{"compound": "orthorhombic CdCs2Ge3Se8", "space_group": "P212121, No. 19", "method": "revPBE+D3", "heat of formation [eV per atom]": -0.6}
{"compound": "orthorhombic BrOTi", "space_group": "Pmmn, No. 59", "system": "on the r2SCAN+U+rVV10 structure", "method": "LC-ωPBE", "calculated bandgap [eV]": 8.2, "experimental value": "band gap 1.65 eV"}
{"compound": "orthorhombic FeO4S", "space_group": "Pnma, No. 62", "method": "BEEF-vdW", "lattice constant a [angstrom]": 8.826, "unit-cell parameter b [angstrom]": 6.978, "unit-cell edge length c [angstrom]": 4.889, "experimental value": "a = 8.704, b = 6.801, c = 4.787 Å (293 K, diffraction, on the paper's own axes)"}
{"compound": "PbCl2-type Cl2Sn", "method": "r2SCAN", "heat of formation [eV per atom]": -1.1, "experimental value": "formation enthalpy -325 kJ/mol, or -1.12 eV/atom (298 K)"}
{"compound": "rock-salt NZr", "space_group": "Fm-3m, No. 225", "method": "PBEsol", "incompressibility [GPa]": 271, "experimental value": "bulk modulus 248 GPa"}
{"compound": "filled skutterudite Fe4LaSb12", "method": "revPBE+D3", "modulus of elasticity in shear (isotropic) [GPa]": 64.8, "E_iso [GPa]": 160, "effective isotropic Poisson ratio": 0.238, "single-crystal elastic constant C11 [GPa]": 228, "single-crystal elastic constant C12 [GPa]": 39.0, "single-crystal elastic constant C13 [GPa]": 39.0, "experimental value": "shear modulus 57 GPa (skutterudite, 298 K, 99% dense), Young's modulus 141 GPa (skutterudite, 298 K, 99% dense), Poisson's ratio 0.23 (skutterudite, 298 K, 99% dense)"}
{"compound": "paraelectric ISSb", "space_group": "Pnma, No. 62", "system": "on the r2SCAN+rVV10 structure", "method": "G0W0@r2SCAN", "calculated bandgap [eV]": 2.5, "experimental value": "optical gap 1.95 eV (paraelectric, 300 K, optical absorption edge)"}
{"compound": "calomel (ClHg)", "method": "BEEF-vdW", "atomic volume [A^3/atom]": 33, "experimental value": "volume 27.35 Å³/atom (diffraction)"}
{"compound": "antiperovskite Fe4N", "method": "BLYP", "heat of formation [eV per atom]": 0.0, "experimental value": "formation enthalpy -10.7 kJ/mol (298 K)"}
{"compound": "monticellite (CaMgO4Si)", "method": "r2SCAN", "atomic volume [A^3/atom]": 12, "experimental value": "volume 12.24 Å³/atom (diffraction)"}
{"compound": "cubic IrSb3", "space_group": "Im-3, No. 204", "method": "rev-vdW-DF2", "longitudinal sound speed [km/s]": 4.47, "transverse acoustic velocity [km/s]": 2.58, "Debye temperature [K]": 289, "experimental value": "longitudinal speed of sound 4675 m/s (skutterudite, 298 K, ultrasonic), transverse speed of sound 2717 m/s (skutterudite, 298 K, ultrasonic), Debye temperature 303 K (skutterudite)"}
{"compound": "α-Zr", "method": "PET-OMat, Reuss's bound at 300 K, on a structure that the potential relaxed and DFT didn't", "incompressibility [GPa]": 87, "experimental value": "bulk modulus 89.8 GPa (hcp, polycrystal, 298 K)"}